{"compound": "half-Heusler ScAuSn", "space_group": "F-43m", "system": "(110) surface, 11.3 Å film", "method": "GGA-PBEsol", "vacuum work function [eV]": 4.21}
{"compound": "ordered BeBr0.5Cl1.5", "space_group": "Cm, #8", "method": "PBEsol+D3", "average volume per atom [Å³ per atom]": 21.9}
{"compound": "W2Se3Te", "space_group": "P3m1", "system": "Sb substituting for Te, 1 in 4", "method": "PBE+D3(BJ)", "substitution energy E_sub [eV]": 1.12}
{"compound": "(11-20)-oriented MoSiC2 surface", "space_group": "P63mc, #186", "system": "7.7 Å film", "method": "DFT-LDA", "γ_surf [J/m2]": 2.26}
{"compound": "(100)-oriented WMnAs surface", "space_group": "P4/nmm, #129", "system": "9.4 Å film", "method": "MACE-MPA-0 (machine-learned potential)", "γ_surf [J/m2]": 1.37}
{"compound": "2H-tungsten disulfide", "space_group": "P63/mmc, #194", "system": "2D form, 2 layers", "experiment": "WS2 (R3m): ionisation energy 5.74 eV (film, 1 layer)", "method": "HSE06@PBE", "ionisation energy [eV]": 5.55}
{"compound": "RhCuAl4", "space_group": "I422", "method": "GGA-PBE", "DOS within ~0.2 eV of EF [states/eV per atom]": 0.400}
{"compound": "MgHgS2", "space_group": "P-4m2", "method": "GGA-PBEsol", "average volume per atom [Å³ per atom]": 23.9}
{"compound": "YScInN3", "space_group": "Imm2, #44", "system": "Ti_In, 1 in 9", "method": "r2SCAN+rVV10", "substitution energy E_sub [eV]": -3.08}
{"compound": "HfVO4", "space_group": "P-421m", "system": "(100) surface, 9.3 Å film", "method": "WC", "remark": "doubtful: differences from other cells or methods may come from unequal k-meshes, smearings or other settings", "spin polarization around the Fermi energy [%]": 99.99}
{"compound": "VWSi4", "space_group": "C2/m", "system": "(110) surface, 8.8 Å film", "method": "r²SCAN", "average nearest-neighbor distance [angstrom]": 2.509, "separation of the film's two opposite outermost atomic planes [angstrom]": 7.613, "separation of the closest pair of atoms [angstrom]": 2.455}
{"compound": "BaTiO3", "space_group": "Pm", "system": "neutral Ba vacancy, under -1% of biaxial strain in the (001) plane, 30-atom cell", "method": "GGA-PBEsol", "mean radial shift ⟨Δr⟩ of the defect's first neighbours (negative if inward) [angstrom]": 0.039, "maximum displacement of a host atom from its unrelaxed position [angstrom]": 0.081}
{"compound": "MnCoSb4", "space_group": "P2/m, #10", "method": "GGA-PBE", "average distance from Sb to its 4 nearest neighbors [angstrom]": 2.687}
{"compound": "ZrMo2O8", "space_group": "P-3m1", "system": "sheet, 2 layers", "method": "PBE+D3(BJ)", "electron affinity [eV]": 5.64}
{"compound": "(10-10)-oriented w-aluminum nitride surface", "system": "5.4 Å film", "experiment": "AlN (P63mc): ionisation energy 9.5 eV (air-exposed epitaxial film, unchanged after sputter and anneal, synchrotron ARUPS)", "method": "HSE06@PBE", "ionisation energy [eV]": 6.56}
{"compound": "Sr2ZrRuO6", "space_group": "I4/m, #87", "system": "neutral Va_Sr, 30-atom cell, from the pure elements", "method": "r²SCAN", "remark": "doubtful: it includes the strain energy of another functional's geometry", "formation enthalpy [eV]": 5.84}